SrMgSi (Pnma) by r2SCAN meta-GGA → volume per atom 25 Å³ per atom
Mg₂InSbO₆ (R3), under uniaxial strain of -2% in the [0001] direction by HSE06 hybrid DFT → lowest photon energy hν with α ≥ 10 μm⁻¹ 5.242 eV, reflectance at 589 nm 8.405 %, refractive index at a wavelength of 589 nm 1.817, imaginary part of the refractive index at 589 nm 0.000, refractive index at a wavelength of 193 nm 2.063, imaginary part of the refractive index at 193 nm 0.315
HfSnPtS₆ (P3m1) by r2SCAN+D3(BJ) → hole conductivity effective mass (directional harmonic mean) 1.340 m0
Ta₂Co₃Cu (R3̄m) by DFT (PBEsol) → calculated E_g 0.0 eV
CoCu2Al4 (R-3m) by EAM (force field) (remark: doubtful: it relaxed to a cell whose proportions differ from the given one's by over 8%) → elastic modulus C44 32.86 GPa, ν_H 0.336, longitudinal acoustic velocity (polycrystalline average) 5.473 km s⁻¹, transverse elastic wave velocity in the polycrystal 2.723 km s⁻¹, θ_D from elastic constants 372.9 K
Ag₃Rh₃Ir₆Al₄ (Cm), at p = 6 GPa by vdW-DF2 → DOS within ~0.4 eV of E_F 0.836 states/eV per atom
C₄H₆S₂ (Fdd2) by TM → calculated direct gap E_g,dir 3.810 eV
Ag₂InSbSe₄ (Cmme) by PET-MAD-S 1.6 (machine-learned potential) → heat of formation -0.3 eV per atom
NbMo₇ (P4/mmm), at p = 10 GPa by MS0 → volume per atom 15 Å³ per atom
BaSbH (P1), +1.5% equibiaxial strain in (010) by DFT (PBEsol) → average in-plane stress (tensile positive) 0.670 GPa
CdO (Fm3̄m), +1.6% equibiaxial strain in (001) by optB86b-vdW → volume per atom 14 Å³ per atom [expt.: unstrained CdO (Fm-3m): volume 12.94 Å³/atom (diffraction)]
Cu₆Ga (R3̄m) by HSE06 hybrid DFT → calculated E_g 0.0 eV
Nb₃GaN (Cmcm), -1.6% equibiaxial strain in (001) by r2SCAN meta-GGA → volume per atom 14 Å³ per atom
1T-NbSe2 (P-3m1) by rev-vdW-DF2 → DOS within ~0.2 eV of E_F 0.580 states/eV per atom, average band velocity magnitude at E_F 4.825 10⁵ m/s
ZnCd3S4 (Pm) by PBEsol+D3(BJ) → hole conductivity effective mass (directional harmonic mean) 0.348 m0
ordered ZrNb₂MoSi₁.₅Ge₀.₅ (C2) by PET-OMAD-S (machine-learned potential) → bulk modulus 159 GPa
C₂₀H₁₆ (P1̄), at p = 4.5 GPa by rVV10 (remark: doubtful: the cell isn't fully relaxed) → volume per atom 8 Å³ per atom [expt.: C20H16 (P-1) at ambient pressure: volume 9.36 Å³/atom (143 K, diffraction)]
Hf₂NbSe₃Te₃ (P3m1), +1% equibiaxial strain in (0001) by LAK → DOS within ~0.2 eV of E_F 0.426 states/eV per atom
Mn2Pt3Au3 (Pmmm) by MACE-MPA-0 (machine-learned potential) → bulk modulus 169 GPa
Cs₂RbLaF₆ (Fm3̄m) by HSE06 hybrid DFT → heat of formation -3.4 eV per atom
Fe4IrPdGe2 (P-4m2) by r2SCAN meta-GGA → magnetic moment 1.3 Bohr magnetons per atom
Yb₃Ag₂HgGe₃ (Ima2) by r2SCAN meta-GGA → heat of formation -0.6 eV per atom
AgC₂N₃ (Cmcm), +2% strain along [001], no Poisson relaxation by r2SCAN meta-GGA → average electron effective mass 0.44 m0
Sc2Bi2Sb2Se9 (Cm) by HSE06+D3(BJ) → calculated E_g 1.3 eV